DFT results

Calculations on In8P7As (space group Fmm2) with DFT-PBEsol yield an average volume per atom of 25.8 Å3/atom.
With DFT-PBEsol, we obtain for Ca2SbI (space group P3m1) an average volume per atom of 37.7 Å3/atom.
Calculations on ZnSiO3 (space group Imm2) (ε_biax = +1% in the (010) plane) with rigid-ion Morse (force field) yield an average volume per atom of 9.2 Å3/atom. Experiment gives unstrained ZnSiO3 (C2/c) a volume of 11.05 Å³/atom (diffraction).
Calculations on ordered Ba0.5Ca0.5Al4 (space group Cmmm) with DFT-PBE yield an average volume per atom of 22.5 Å3/atom.
Calculations on Rb5NaSe3 (space group P-62m) with PET-MAD-S 1.6 (machine-learned potential) yield an average volume per atom of 40.7 Å3/atom.
With AM05, we obtain for SrSbBr (space group Fdd2) an average volume per atom of 34.3 Å3/atom.
With rev-vdW-DF2, we obtain for Pb2SSe (space group P4/nmm) an average volume per atom of 27.9 Å3/atom.
With DFT-r2SCAN, we obtain for Ag3SnP7 (space group P21/m) an average volume per atom of 20.0 Å3/atom. As measured, it has a volume of 19.82 Å³/atom (diffraction).